Simulation summary

| formula | space group | case | functional | remark | result | measured |
|---|---|---|---|---|---|---|
| rhombohedral Al12Ni3CuNb8 | R-3m, No. 166 | - | r²SCAN | - | lattice constant a 10.22 Å; lattice constant c 11.83 Å; density 6.084 g/cm³; mean distance to the nearest neighbour 2.588 Å | - |
| Zr3Ti3N | P1 | at 6 GPa | r²SCAN | - | lattice constant a 4.871 Å; lattice constant b 5.158 Å; lattice constant c 5.418 Å; density 5.925 g/cm³; mean distance to the nearest neighbour 2.130 Å; shortest distance from Zr to its first shell of neighbours 2.200 Å | - |
| monoclinic C4H4FN3O | P21/c, No. 14 | at 4 GPa | HSE06+D3 | - | lattice constant a 3.543 Å; lattice constant b 9.240 Å; lattice constant c 13.14 Å; density 2.052 g/cm³; mean distance to the nearest neighbour 1.164 Å; shortest distance from C to its first shell of neighbours 1.076 Å | C4H4FN3O (P21/c): a = 4.063 Å (single crystal, 150 K, single-crystal X-ray diffraction, on the paper's own axes) |
| triclinic Ga2ZnSeTe3 | P1, No. 1 | P1 order with 50% unlike pairs | HSE06 | - | lattice constant a 5.921 Å; lattice constant b 5.943 Å; lattice constant c 7.134 Å; density 5.406 g/cm³; mean distance to the nearest neighbour 2.533 Å | - |
| monoclinic Ag4Ge2S4TeSe | Cm, No. 8 | - | r²SCAN | - | lattice constant a 7.177 Å; lattice constant b 11.96 Å; lattice constant c 6.804 Å; density 5.183 g/cm³; mean distance to the nearest neighbour 2.361 Å; β of the conventional cell 91.47 ° | - |
| triclinic ZnCd2PbSe4 | P1, No. 1 | - | HSE06 | - | lattice constant a 7.452 Å; lattice constant b 8.395 Å; lattice constant c 8.624 Å; density 5.988 g/cm³; mean distance to the nearest neighbour 2.592 Å | - |
| tetragonal CSe2 | P42/mnm, No. 136 | - | HSE06+D3 | - | lattice constant a 5.824 Å; lattice constant c 6.314 Å; density 2.636 g/cm³; mean distance to the nearest neighbour 1.686 Å | - |
| tetragonal Sr2Ca2AsBiO | I4mm, No. 107 | - | r²SCAN | - | lattice constant a 4.725 Å; lattice constant c 16.85 Å; density 4.903 g/cm³; mean distance to the nearest neighbour 2.762 Å; shortest distance from Sr to its first shell of neighbours 2.551 Å; longest distance from Sr to its first shell of neighbours 3.419 Å | - |
| monoclinic C8H4N2 | P21/c, No. 14 | - | HSE06+D3 | - | lattice constant a 3.919 Å; lattice constant b 6.962 Å; lattice constant c 11.87 Å; density 1.331 g/cm³; mean distance to the nearest neighbour 1.147 Å; β of the conventional cell 99.37 ° | a = 3.868, b = 7.08, c = 12.127 Å (single crystal, 293 K, single-crystal diffraction, on the paper's own axes) |
| As4GeS8 | F-43m | at 4.5 GPa | r²SCAN | - | lattice constant a 10.27 Å; density 3.858 g/cm³; mean distance to the nearest neighbour 2.328 Å | - |
| Cd2CrAl3O8 | R-3m | - | HSE06 | - | lattice constant a 5.914 Å; lattice constant c 14.86 Å; density 5.376 g/cm³; mean distance to the nearest neighbour 1.965 Å; shortest distance from Cr to its first shell of neighbours 2.012 Å; longest distance from Cr to its first shell of neighbours 2.012 Å | - |
| monoclinic Cu3Ni2Ru | Pm, No. 6 | - | r²SCAN | - | lattice constant a 4.395 Å; lattice constant b 2.525 Å; lattice constant c 6.226 Å; density 9.832 g/cm³; mean distance to the nearest neighbour 2.489 Å; β of the conventional cell 90.21 ° | - |
| trigonal Al2ScLaO6 | P-3m1, No. 164 | +1% uniaxial strain along [11-20] | r²SCAN | - | lattice constant a 3.449 Å; lattice constant c 11.46 Å; density 4.666 g/cm³; mean distance to the nearest neighbour 1.927 Å; shortest distance from Sc to its first shell of neighbours 2.177 Å; longest distance from Sc to its first shell of neighbours 2.193 Å | - |
| In5GaP5Sb | Pmm2 | - | r²SCAN | - | lattice constant a 4.193 Å; lattice constant b 4.195 Å; lattice constant c 17.84 Å; density 4.870 g/cm³; mean distance to the nearest neighbour 2.547 Å | - |
| monoclinic Fe2Y4Cd3 | P2/m, No. 10 | no spin | PBEsol | - | lattice constant a 7.090 Å; lattice constant b 3.770 Å; lattice constant c 7.830 Å; density 6.771 g/cm³; mean distance to the nearest neighbour 2.673 Å | - |
| hexagonal SnCu2Zr | P63/mmc, No. 194 | -2.4% biaxial strain in the (0001) plane | r²SCAN | - | lattice constant a 4.193 Å; lattice constant c 8.627 Å; density 8.520 g/cm³; mean distance to the nearest neighbour 2.583 Å; shortest distance from Cu to its first shell of neighbours 2.510 Å; longest distance from Cu to its first shell of neighbours 3.059 Å | - |
| monoclinic C7H3F2Bi | P21/m, No. 11 | - | r2SCAN+D3(BJ) | doubtful | lattice constant a 3.499 Å; lattice constant c 13.19 Å | - |
| MgCdZnHgSe4 | Pmm2 | - | PBEsol | - | lattice constant a 4.193 Å; lattice constant b 4.204 Å; lattice constant c 11.94 Å; density 5.671 g/cm³; mean distance to the nearest neighbour 2.553 Å | - |
| tetragonal Ga3ZnNi4La2 | P-4m2, No. 115 | -1.2% uniaxial strain along [110] | r²SCAN | - | lattice constant a 4.229 Å; lattice constant c 9.662 Å; density 7.567 g/cm³; mean distance to the nearest neighbour 2.573 Å; shortest distance from Zn to its first shell of neighbours 2.458 Å; longest distance from Zn to its first shell of neighbours 2.458 Å | - |
| orthorhombic HfZnCuLiS4 | P222, No. 16 | -1% uniaxial strain along [010] | HSE06 | - | lattice constant a 5.425 Å; lattice constant b 5.458 Å; lattice constant c 5.573 Å; density 4.455 g/cm³; mean distance to the nearest neighbour 2.362 Å; shortest distance from Li to its first shell of neighbours 2.396 Å | - |
| orthorhombic ZnCd2Te3 | Immm, No. 71 | - | r²SCAN | - | lattice constant a 4.190 Å; lattice constant b 5.996 Å; lattice constant c 12.72 Å; density 6.996 g/cm³; mean distance to the nearest neighbour 2.946 Å | - |
| tetragonal Au4AgBa2Sb3 | P-4m2, No. 115 | +2.25% uniaxial strain along [110] | r²SCAN | - | lattice constant a 4.886 Å; lattice constant c 10.95 Å; density 9.759 g/cm³; mean distance to the nearest neighbour 2.932 Å; shortest distance from Ag to its first shell of neighbours 2.789 Å; longest distance from Ag to its first shell of neighbours 2.789 Å | - |
| Pt6InAl | P4/mmm | - | r²SCAN | - | lattice constant a 3.956 Å; lattice constant c 7.917 Å; density 17.59 g/cm³; mean distance to the nearest neighbour 2.746 Å | - |
| monoclinic PbSn4Ge3Se2Te6 | Pm, No. 6 | - | PBEsol | - | lattice constant a 7.465 Å; lattice constant b 4.288 Å; lattice constant c 14.42 Å; density 6.659 g/cm³; mean distance to the nearest neighbour 2.922 Å; β of the conventional cell 99.88 ° | - |